formula  symmetry  system  theory  remark  result  measured
MgZn$_3$S$_4$  P3m1  +1.5% biaxial strain parallel to (0001)  DFT (PBE)  -  volume per atom 21.7 Å3/atom  -
D023 HfAl$_3$  -  +2.25% biaxial strain parallel to (100)  PET-MAD-S 1.6 (machine-learned potential)  -  elastic strain energy 10.55 meV per atom; mean in-plane normal stress in the tension-positive convention 4.419 GPa  -
TaCu  C2/m  +2% biaxial strain parallel to (010)  MACE-MPA-0 (machine-learned potential)  -  elastic strain energy 6.780 meV per atom; mean in-plane normal stress in the tension-positive convention 3.416 GPa  -
AgNiP  Pnma  -  PET-OMat-S (machine-learned potential)  -  incompressibility 125 GPa  -
Sr$_2$ZrFeO$_6$  Fm-3m  uniaxially strained by -1.6% along [110]  DFT (PBE)  -  mean density of states in a window of roughly ±0.2 eV centred on E$_F$ 0.360 states/eV per atom; spin polarization near the Fermi level -99.99 %; largest atomic spin magnetic moment 1.599 μ_B; elastic strain energy 2.324 meV per atom; uniaxial stress (tension positive) -3.690 GPa  -
In$_2$GaAs$_3$  P3m1  -  DFT (PBEsol)  -  enthalpy of formation -0.21 eV atom⁻¹  -
TaW  Pm-3m  -  PET-OMat-S (machine-learned potential)  -  enthalpy of formation -0.09 eV atom⁻¹  -
Ni3Sn2Sb2  Cm  -2.4% biaxial strain in the (001) plane  PET-OMat-S (machine-learned potential)  -  volume per atom 18.0 Å3/atom  -
NbWCN  Pmm2  +4.5% shear strain between [010] and [001]  DFT (PBE)  -  calculated E$_{gap}$ 0.00 eV  -
wurtzite CdS  P63mc  -  AM05  -  Hill-averaged shear modulus G$_H$ 16.77 GPa; isotropic Young's modulus in the Voigt–Reuss–Hill (VRH) scheme 45.78 GPa; elastic stiffness constant C$_{11}$ 81.36 GPa; elastic stiffness constant C$_{12}$ 48.32 GPa; elastic stiffness constant C$_{13}$ 40.45 GPa  shear modulus = 15 GPa (hexagonal, 293 K, polycrystal average from single-crystal data), Young's modulus = 42 GPa (hexagonal, polycrystal, 293 K), C11 = 90.7 GPa, C12 = 58.1 GPa (hexagonal, single crystal), C13 = 48 GPa (wurtzite, single crystal, isothermal, static bending and torsion)
MnFe$_2$Pd$_3$  P4/mmm  applied [001]–[100] shear of +3%  WC  -  magnetization M 1.83 Bohr magnetons per atom  -
KNaNiF$_4$  I4mm  -  DFT (r2SCAN)  doubtful: it includes the strain energy of another functional's geometry  enthalpy of formation -2.66 eV atom⁻¹  -
HfWN2  P-6  +0.75% biaxial strain in the (0001) plane  DFT (r2SCAN)  -  strain perpendicular to the (0001) plane -0.352 %  -
GaSc$_3$O$_6$  R-3  at 12 GPa  DFT (r2SCAN)  -  calculated minimum vertical band gap 5.045 eV  -
NaBH4  Cmcm  -  r2SCAN+D3(BJ)  doubtful: it includes the strain energy of another functional's geometry  enthalpy of formation -0.37 eV atom⁻¹  NaBH4 (Fm-3m): formation enthalpy = -188.6 kJ/mol (298 K)
AlB$_2$Sb$_2$P  P3m1  -  DFT (PBEsol)  -  mean density of states in a window of roughly ±0.4 eV centred on E$_F$ 0.225 states/eV per atom  -